| Crystal | Symmetry | System | Functional | Remark | Result | experiment |
|---|---|---|---|---|---|---|
| In2SeS | Pm | -1% uniaxial strain along [100] | PBE+D3(BJ) | - | longest distance from Se to its first shell of neighbours 2.649 Å; mean transverse strain 0.282 % | - |
| CdMnTe₂ | No. 164 | - | GGA-PBE | - | volume 26.6 Å³ per atom | - |
| MoTaS₄ | No. 187 | (0001) biaxial strain, ε = +2.4% | RPBE | - | calculated band gap 0.00 eV | - |
| delafossite InCuO₂ | No. 166 | (0001) biaxial strain, ε = +1.5% | PET-OMAD-S (machine-learned potential) | without LO-TO splitting | top optical phonon 646 cm⁻¹ | unstrained InCuO2 (3-layer polytype, R-3m): highest zone-centre phonon = 678 cm⁻¹ (powder, Raman) |
| AlNiCuF₆ | No. 150 | - | PBE+U | - | volume 11.5 Å³ per atom | - |
| In₂ScBN₄ | No. 6 | - | GGA-PBE | - | density 5.432 g/cm³; mean distance to the nearest neighbour 1.863 Å; lattice constant a 5.250 Å; lattice constant b 3.410 Å; lattice constant c 5.832 Å; β of the conventional cell 91.47 ° | - |
| NbTaO₅ | No. 26 | - | LDA+U | - | mean electron mass 0.63 electron masses | - |
| ordered GaSe₀.₇₅S₀.₂₅ | No. 156 | - | GW (G₀W₀@PBE) | - | calculated band gap 1.85 eV | - |
| PtHfSi | No. 216 | under biaxial strain of +2% in the (110) plane, other dimensions fixed | GGA-PBE | - | energy relative to the unstrained cell 16.56 meV/atom; mean in-plane stress, positive in tension 6.754 GPa | - |
| Cd₃Sn₅O₈ | No. 99 | same cell size and shape as Sn₅Zn₃O₈ | rev-vdW-DF2 | - | mean distance to the nearest neighbour 2.207 Å; mean distance from the Cd site to its 4 nearest neighbours 2.205 Å | - |
| ordered BaZr₀.₅Hf₀.₅O₃ | No. 123 | same cell size and shape as Ba₂ZrTiO₆ | GGA-PBE | - | calculated smallest direct gap 3.516 eV | - |
| Cs₂TeSe₂ | No. 36 | -0.8% uniaxial deformation along [010] | PET-OMAD-S (machine-learned potential) | - | energy relative to the unstrained cell 0.210 meV/atom; uniaxial stress, positive in tension -0.226 GPa | - |
| RuO₄ | No. 218 | at 2 GPa | HSE06@PBE | - | calculated band gap 3.57 eV | - |
| ordered Hf₀.₅Zr₀.₅O₂ | No. 65 | applied [100]–[010] shear of +4.5% | GGA-PBE | - | energy relative to the unstrained cell 3.245 meV/atom; shear stress 1.779 GPa | - |
| Al₆Co₅Pd | No. 12 | - | MACE-MPA-0 (machine-learned potential) | - | energy of formation -0.61 eV per atom | - |
| Na4Mg2SeS3 | Pmm2 | - | HSE06@PBE | - | calculated band gap 3.54 eV | - |
| PtNi | R-3m | - | GGA-PBEsol | - | density of states within about 0.2 eV of the Fermi level 1.481 states/eV per atom; mean Fermi velocity 3.339 10⁵ m/s; spin polarisation near the Fermi level -63.27 %; largest spin moment on one atom 0.758 μB | Ni0.5Pt0.5 (alloy, Fm-3m): ordered moment = 0.28 μB (for Ni, magnetic diffuse neutron scattering) |
| rock-salt ZnS | Fm-3m | - | LDA | doubtful: it includes the strain energy of another functional's geometry | energy of formation -0.61 eV per atom | ZnS (phase not stated): formation enthalpy = -206 kJ/mol (298 K) |
| ordered Zn₀.₅Hg₀.₅S₀.₅Te₀.₅ | No. 25 | applied [100]–[001] shear of +3% | Stillinger-Weber (force field) | - | energy relative to the unstrained cell 2.057 meV/atom; shear stress 0.831 GPa | - |
| Mg3CdCu2Te6 | Pm | - | GGA-PBE | - | energy of formation -0.45 eV per atom | - |
| ordered NaTa₀.₅Nb₀.₅O₃ | No. 225 | - | SevenNet-l3i5 (machine-learned potential) | - | shear modulus (Hill average) 98.21 GPa; Young's modulus (Hill average) 250.6 GPa; elastic constant C11 414.2 GPa; elastic constant C12 72.20 GPa; elastic constant C44 66.56 GPa | - |
| ordered In₀.₂Ga₀.₆Al₀.₂Sb | No. 44 | (001) biaxial strain, ε = +1.2% | PBE+D4 | - | calculated band gap 0.00 eV | - |
| WSeTe | No. 164 | - | r2SCAN+D3(BJ) | - | volume 22.9 Å³ per atom | - |
| GeSc₂Te₄ | No. 119 | - | B3PW91 | - | calculated band gap 1.12 eV | - |